DFT results

As measured, unstrained SnO (P4/nmm) has a volume of 18.13 Å³/atom (296 K, diffraction).
Task: estimate the SCAN+rVV10 result for SnO (tin(II) oxide) in Pca21 (+1.5% uniaxial strain along [100]).
Answer: average volume per atom 19.0 A^3/atom

Task: estimate the r2SCAN+D3(BJ) result for GaAl2S3 in C2/m.
Answer: average volume per atom 21.9 A^3/atom

Task: estimate the EAM (force field) result for Co1 Cu7 in P-6m2.
Answer: bulk modulus B_0 139 GPa

Q: What does mTASK give for Ge2 O6 Sr1 Zn1 in R-3?
A: The CBM effective mass is 0.44 m0.

Task: estimate the PBEsol result for H1 Li2 P1 S4 in P1.
Answer: average volume per atom 18.1 A^3/atom

Q: What does HSE06 give for PbGe4SiN8 in I-4 (-1.6% uniaxial strain along [001])?
A: The ⟨ε_⊥⟩ is 0.581 %.

Task: estimate the PBEsol result for O6 Te1 W1 in P6/mmm.
Answer: energy relative to the Cmmm ordering 12.15 meV per atom

Q: What does r2SCAN+D3(BJ) give for Bi2 S4 Sr1 in R-3m?
A: The CBM effective mass is 0.31 m0.

Q: What does PBEsol give for As2 Cu1 Fe1 O6 in R3?
A: The largest local spin magnetic moment μ_spin is 2.163 Bohr magnetons.

Q: What does r2SCAN give for tetragonal Nb4N3 (+6.75% shear strain between [001] and [100])?
A: The ⟨d_NN⟩ is 2.173 Å, the shortest center-to-vertex distance in the Nb coordination polyhedron is 2.153 Å and the first-shell Nb bond distance (max.) is 2.227 Å.

Q: What does optPBE-vdW give for Mn3FeHg2Al2 in Fmmm?
A: The average volume per atom is 15.3 A^3/atom.

Task: estimate the PBEsol result for Co1 Ir2 Mo1 in Ama2 (+1% uniaxial strain along [100]).
Answer: average volume per atom 13.4 A^3/atom

Q: What does r2SCAN give for Sc2Si2O7 (scandium pyrosilicate) in Fd-3m (on the lattice of Sc2Ti2O7)?
A: The ⟨d_NN⟩ is 1.944 Å and the avg. NN distance at the Si site (6 neighbors) is 1.876 Å.

Task: estimate the HSEsol result for O8 Ta3 in Pmma.
Answer: calculated energy band gap 0.00 eV

Q: What does PBEsol give for Ir1 La2 in R-3m?
A: The E_form is -0.52 eV/atom.

Q: What does HSE06 give for As2 Cs1 Mg3 P1 Zn1 in Pmm2?
A: The calculated energy band gap is 1.78 eV.

Q: What does r2SCAN+SOC give for Ga2 Ge1 Si1 Y3 in Cm?
A: The E_form is -0.82 eV/atom.

Experiment gives SiBr4 (P21/c) at ambient pressure a volume of 33.91 Å³/atom (147 K, diffraction).
Task: estimate the PET-MAD-S 1.6+D3(BJ) (machine-learned potential) result for SiBr4 (silicon(IV) bromide) in I-43m (at 2 GPa).
Answer: average volume per atom 32.0 A^3/atom

Task: estimate the LDA result for Li1 Sb1 Se2 in R-3m.
Answer: CBM effective mass 0.17 m0

Q: What does vdW-DF give for ordered Sc0.25Al0.75N in R3m (on the lattice of GaAl3N4)?
A: The calculated direct gap E_g,dir is 3.389 eV.

Task: estimate the PBEsol result for Co1 In4 Ni8 in C2/m.
Answer: net spin moment 0.19 μ_B/atom

Q: What does WC give for Au1 Cr3 in Pm-3n?
A: The electronic density of states near the Fermi level (within about 0.2 eV) is 1.131 states/eV per atom, the Voigt–Reuss–Hill shear modulus is 9.23 GPa, the Young's modulus E in the Hill approximation is 27.38 GPa, the elastic stiffness constant C11 is 271.5 GPa, the elastic stiffness constant C12 is 261.0 GPa and the elastic stiffness constant C44 is 13.42 GPa.

Q: What does PBEsol+D3 give for BaGa4O7 in Pmn21 (remark: doubtful)?
A: The hole conductivity effective mass (directional harmonic mean) is 3.082 m0.

Task: estimate the DD-RSH-CAM result for Ag1 Lu1 O2 in P63/mmc.
Answer: calculated direct gap E_g,dir 4.957 eV

Q: What does PBEsol+D3 give for O10 S1 Se1 Sn2 in C2?
A: The calculated direct gap E_g,dir is 2.454 eV.

Q: What does MACE-MPA-0 (machine-learned potential) give for ScAl2B6 in P6/mmm?
A: The frequency of the lowest Γ-point optical mode (negative values denote imaginary frequencies) is 214.6 cm^-1.

Task: estimate the r2SCAN result for Ag1 Bi2 Cu1 O2 Se2 in P-4m2.
Answer: hole conductivity effective mass (directional harmonic mean) 0.517 m0

Task: estimate the HSE06 result for MgHg2ZnS4 in R3m.
Answer: calculated direct gap E_g,dir 1.632 eV

Q: What does r2SCAN+rVV10 give for Li2GeCl4 in I4/mmm?
A: The density is 2.206 g/cm^3, the ⟨d_NN⟩ is 2.365 Å, the a is 5.137 Å, the cell parameter along the c axis is 13.03 Å and the avg. NN distance at the Cl site (2 neighbors) is 2.478 Å.

Q: What does BEEF-vdW give for Cd1 Pb6 Se8 Sn1 in P2/m (-0.5% uniaxial strain along [100])?
A: The energy relative to the unstrained structure is 0.127 meV per atom and the σ (uniaxial, tension positive) is -0.248 GPa.

In experiments on unstrained CdO (Fm-3m), the volume is 12.95 Å³/atom (diffraction).
Task: estimate the PBEsol result for B1 cadmium monoxide (-1.5% uniaxial strain along [001]).
Answer: average volume per atom 12.8 A^3/atom

Q: What does PBEsol give for RbNaLiNiO2 in I-4m2?
A: The frequency of the lowest Γ-point optical mode (negative values denote imaginary frequencies) is -140.7 cm^-1.